Computed values

Task: estimate the DFT (r2SCAN) result for IrMn$_8$ (I4/mmm, tetragonal) (lattice parameters set to IrNi$_8$ values) (remark: doubtful: two programs disagree under PBEsol).
Answer: density of states within about 0.2 eV of the Fermi level 1.381 states/eV per atom

Task: estimate the SevenNet-0 (machine-learned potential) result for Pb6SiO8 (F-43m).
Answer: shear modulus (Hill average) 12.86 GPa, Young's modulus (Hill average) 32.81 GPa, elastic constant C11 35.81 GPa, elastic constant C12 18.59 GPa, elastic constant C44 16.84 GPa and Poisson's ratio (Hill average) 0.275

Task: estimate the RS-DDH result for Cs$_6$OSe$_2$ (P$\bar{3}$m1, trigonal) (under 1 GPa pressure).
Answer: calculated band gap 3.5 eV

Task: estimate the hybrid DFT (HSE06) result for K$_2$CdSnI$_6$ (R3, rhombohedral) (-2% (0001) biaxial strain).
Answer: lattice constant a 8.237 Å, lattice constant c 21.79 Å, density 4.166 g/cm³, mean distance to the nearest neighbour 3.105 Å, shortest distance from Cd to its first shell of neighbours 2.935 Å and longest distance from Cd to its first shell of neighbours 3.110 Å

Q: What does SevenNet-0 (machine-learned potential) give for Hf$_3$Sn (Cmcm, orthorhombic) (remark: doubtful)?
A: The volume is 22 Å³ per atom.

Q: What does DFT (r2SCAN) give for Sc$_3$Y$_2$Ga$_2$N$_7$ (R3m, rhombohedral)?
A: The electron effective mass is 0.40 electron masses.

Q: What does MS0 give for Mn$_5$FePt$_2$Ni$_8$ (P$\bar{1}$, triclinic)?
A: The density of states within about 0.4 eV of the Fermi level is 0.750 states/eV per atom, the spin polarisation near the Fermi level is -3.70 % and the largest spin moment on one atom is 3.630 μB.

Q: What does DFT (r2SCAN) give for CGe$_{13}$Si$_2$ (P3m1, trigonal) (-1% (0001) biaxial strain)?
A: The strain normal to the (0001) plane is 0.307 %.

Task: estimate the DFT (r2SCAN) result for Ga8P4As3Sb (P3m1) (-1% uniaxial strain along [11-20]) (remark: doubtful: the k-mesh, or the interpolation on it, may be too coarse).
Answer: shortest distance from Sb to its first shell of neighbours 2.529 Å and longest distance from Sb to its first shell of neighbours 2.642 Å

Q: What does SevenNet-0 (machine-learned potential) give for La2In2Ge2O (I4/mmm)?
A: The bulk modulus is 52 GPa.

Task: estimate the LDA (VWN) result for CoPt$_3$ (Pm$\bar{3}$m, cubic) (+1% [001] uniaxial strain).
Answer: magnetic moment 0.7 μB per atom
As measured, unstrained Co0.25Pt0.75 (Pm-3m) has a saturation moment per atom of 0.61 μB.

Q: What does r2SCAN+D3(BJ) give for mercuric bromide (HgBr$_2$) (Cmc2$_1$, orthorhombic)?
A: The electron effective mass is 0.40 electron masses.

Q: What does DFT-PBEsol give for silver aluminum selenide (AgAlSe$_2$) (P$\bar{4}$m2, tetragonal) (-1.5% (001) biaxial strain)?
A: The median energy of the optical transitions is 4.880 eV, the energy relative to the unstrained cell is 2.197 meV/atom and the mean in-plane stress, positive in tension is -0.921 GPa.

Q: What does DFT (LDA) give for ZrFeCo$_4$ (F$\bar{4}$3m, cubic) (-3.6% (001) biaxial strain)?
A: The magnetic moment is 1.1 μB per atom.

Q: What does MACE-MPA-0 (machine-learned potential) give for Cr$_2$Pt$_2$AgAu$_3$ (Fmmm, orthorhombic)?
A: The bulk modulus is 152 GPa.

Q: What does DFT-PBEsol give for Ta5Ti3 (P4/mmm)?
A: The density of states within about 0.2 eV of the Fermi level is 1.843 states/eV per atom.

Task: estimate the rev-vdW-DF2 result for GeAs4S7 (P-3m1).
Answer: volume 20 Å³ per atom

Task: estimate the hybrid DFT (HSE06) result for Cu₂UF₆ (P321, no. 150).
Answer: magnetic moment 0.2 μB per atom

Task: estimate the DFT-PBEsol result for Rh$_6$CuNiGa$_8$ (I4/mmm, tetragonal).
Answer: density of states within about 0.4 eV of the Fermi level 0.385 states/eV per atom

Q: What does DFT-PBEsol give for NbWC$_2$ (Pmm2, orthorhombic) (ε = +3% along [100], all other strain components zero)?
A: The density of states within about 0.4 eV of the Fermi level is 0.542 states/eV per atom, the energy relative to the unstrained cell is 22.97 meV/atom and the uniaxial stress, positive in tension is 23.06 GPa.

Q: What does LAK give for HfNbS$_4$ (C2/m, monoclinic)?
A: The calculated band gap is 0.0 eV.

Q: What does hybrid DFT (HSE06) give for UCd$_2$P$_2$O$_{10}$ (C2/m, monoclinic)?
A: The formation energy is -2.4 eV per atom.

Q: What does r2SCAN+D3(BJ) give for Pt3Se4Te2 (Cm) (at 3 GPa)?
A: The density of states within about 0.2 eV of the Fermi level is 0.295 states/eV per atom.

Task: estimate the TASK result for BaSrGe$_2$Se$_4$ (P2/m, monoclinic).
Answer: electron effective mass 0.28 electron masses